First-principles data

1. monoclinic ordered PdGe<sub>0.5</sub>Si<sub>0.5</sub> (P2<sub>1</sub>/m, monoclinic): PBEsol mean atomic volume 15.2 Å3/atom
2. rhombohedral ZnHgSTe (R3m, rhombohedral): PET-OMat-S (machine-learned potential) mean atomic volume 28.2 Å3/atom
3. 3C-SiC (F-43m, cubic): PBEsol mean atomic volume 10.4 Å3/atom; vs measured: volume = 10.35 Å³/atom (diffraction)
4. trigonal SnC<sub>3</sub>Si<sub>12</sub> (P3m1, trigonal): PBEsol mean atomic volume 16.7 Å3/atom
5. LaYNb2O8 (P2): MACE-MPA-0 (machine-learned potential) mean atomic volume 13.4 Å3/atom
6. orthorhombic Cd<sub>2</sub>Zn<sub>6</sub>SeS<sub>5</sub>Te<sub>2</sub> (Cmm2, orthorhombic): PBE+D3(BJ) mean atomic volume 23.5 Å3/atom
7. rocksalt InN: PW91 mean atomic volume 13.3 Å3/atom; vs measured: InN (P63mc): volume = 15.39 Å³/atom (diffraction)
8. Cd2MgHgS2Te2 (Cm): PBEsol mean atomic volume 28.9 Å3/atom
9. tetragonal LaNi<sub>2</sub>B<sub>2</sub>C (I4/mmm, tetragonal): PBEsol mean atomic volume 11.4 Å3/atom
10. cubic Li<sub>3</sub>Mg<sub>5</sub> (Im-3m, cubic): PBEsol mean atomic volume 20.6 Å3/atom
11. monoclinic Pb<sub>3</sub>GeSi<sub>8</sub> (Cm, monoclinic): PBE mean atomic volume 25.8 Å3/atom
12. Al3As2P (I-4m2): MS2 mean atomic volume 22.1 Å3/atom
13. arsenopyrite-type RuSbS: PBEsol mean atomic volume 18.1 Å3/atom
14. Sn3Si (P-4m2): rSCAN mean atomic volume 24.6 Å3/atom
15. tetragonal Ba<sub>2</sub>HfZrO<sub>6</sub> (P4/mmm, tetragonal): LAK mean atomic volume 15.1 Å3/atom
16. monoclinic CoPtNi<sub>6</sub>Si<sub>8</sub> (Pm, monoclinic): r²SCAN mean atomic volume 12.3 Å3/atom
17. MnNiAl (P63/mmc): SevenNet-l3i5 (machine-learned potential) mean atomic volume 12.3 Å3/atom
18. zinc-blende GaN (F-43m): PBE mean atomic volume 11.8 Å3/atom; vs measured: GaN (P63mc): volume = 11.52 Å³/atom (diffraction)
19. AlGa3N2P2 (P3m1): PET-OMAD-S (machine-learned potential) mean atomic volume 15.5 Å3/atom
20. clinopyroxene MgGeO<sub>3</sub> (C2/c, monoclinic): PBEsol mean atomic volume 10.9 Å3/atom; vs measured: volume = 10.88 Å³/atom (293 K, diffraction)
21. YInAl2O6 (R3): MACE-MPA-0 (machine-learned potential) mean atomic volume 11.3 Å3/atom
22. γ-SnF2 (P41212): PET-MAD-S 1.6 (machine-learned potential) mean atomic volume 18.0 Å3/atom; vs measured: SnF2 (P212121): volume = 18.11 Å³/atom (diffraction)
23. WGeSi (Cmcm): PBEsol mean atomic volume 14.2 Å3/atom
24. orthorhombic LaY<sub>2</sub>TaO<sub>7</sub> (Cmcm, orthorhombic): PBEsol mean atomic volume 13.4 Å3/atom
25. Ge5C3 (P-43m): MACE-MPA-0 (machine-learned potential) mean atomic volume 14.6 Å3/atom
26. low cristobalite (SiO<sub>2</sub>): non-SCC DFTB (tight binding) mean atomic volume 13.5 Å3/atom; vs measured: volume = 14.27 Å³/atom (diffraction)
27. Al (Fm-3m): PBEsol mean atomic volume 16.3 Å3/atom; vs measured: volume = 16.60 Å³/atom (diffraction)
28. CuAl3 (Pm-3m): PBEsol mean atomic volume 14.7 Å3/atom
29. monoclinic Ga<sub>2</sub>Te<sub>2</sub>S (Cc, monoclinic): PBE+D3(BJ) mean atomic volume 28.4 Å3/atom
30. monoclinic Sc<sub>2</sub>InAlN<sub>4</sub> (C2/m, monoclinic): PBE mean atomic volume 11.2 Å3/atom
31. monoclinic HfWO<sub>5</sub> (Pm, monoclinic): LDA mean atomic volume 13.1 Å3/atom
32. Hf2TiSnO8 (P2): MACE-MPA-0+D3(BJ) (machine-learned potential) mean atomic volume 13.4 Å3/atom